DFT results

formula; space group; theory; result; observed
rhombohedral Tl(NO3)3; R-3c; DFT-HSE06; E_f -0.3 eV per atom; -
triclinic CuCdSi3As5; P1; r²SCAN+rVV10; E_f -0.1 eV per atom; -
BiGaO3; Pmc21; DFT-r2SCAN; average volume per atom 13 Å³ per atom; -
tetragonal ZnAs2 (zinc diarsenide); I4_1/amd; r²SCAN+rVV10; E_f -0.1 eV per atom; ZnAs2 (P21/c): formation enthalpy -73.61 kJ/mol, or -0.2543 eV/atom (emf of a molten-salt cell)
triclinic cobalt palladium sulfide CoPd7S2; P1; DFT-r2SCAN; "calculated density 9.84 g/cc; energy relative to the most stable decomposition products 50 meV/atom; cohesive energy per atom 4.10 eV per atom; density of states at the Fermi level 0.40 per eV per atom"; -
triclinic silver copper oxide Ag4Cu5O10; P-1; DFT-r2SCAN; compression modulus 69 GPa; -
orthorhombic intermetallic Fe6CoRh5(112); Immm; DFT-r2SCAN; E_surf 2.4 J/m²; -
tetragonal GeS2 (germanium disulfide); I-4; r²SCAN+rVV10; average volume per atom 33 Å³ per atom; GeS2 (I-42d): volume 22.88 Å³/atom (diffraction)
tetragonal GeTeSe; I4_1/acd; r²SCAN+rVV10; E_f -0.1 eV per atom; -
triclinic silver phosphide Ag4P3; P-1; r²SCAN+rVV10; "calculated density 6.85 g/cc; energy relative to the most stable decomposition products 43 meV/atom; cohesive energy per atom 3.31 eV per atom; density of states at the Fermi level 0.12 per eV per atom"; -
rhombohedral nickel scandium oxide NiSc2O4; R-3m; r²SCAN+U; "calculated density 4.77 g/cc; energy relative to the most stable decomposition products 156 meV/atom"; -
rhombohedral gallium aluminum oxide GaAlO3; R-3; AFQMC on cohesion (against r²SCAN); AFQMC correction to E_coh 0.02 eV per atom; -
monoclinic scandium tin telluride Sc2SnTe5; Cm; r²SCAN+rVV10; E_f -0.9 eV per atom; -
CsFeO2; P42/mnm; r²SCAN+U; "energy lowering from the most stable collinear to a non-collinear spin structure 21.1 meV per magnetic atom; stabilisation energy of non-collinear magnetic order at fixed crystal structure 22.9 meV per magnetic atom; noncoplanar stabilization energy relative to the most stable coplanar or collinear spin configuration 0.0 meV per magnetic atom; stabilization energy of the most stable spin configuration found, collinear or not, relative to the trial's own configuration 22.4 meV per magnetic atom; angle between moments on the nearest non-collinearly aligned neighbours 135 °; net magnetic moment per magnetic atom with unconstrained spin directions 0.00 μ_B"; -
orthorhombic ordered Mg0.75Hg0.25O(010); Pmn2_1; DFT-r2SCAN; E_vac − E_VBM 6.1 eV; -
monoclinic barium lanthanum rhenium oxide BaLa2Re4O12; Pm; DFT-HSE06; "calculated density 9.07 g/cc; energy relative to the most stable decomposition products 130 meV/atom"; -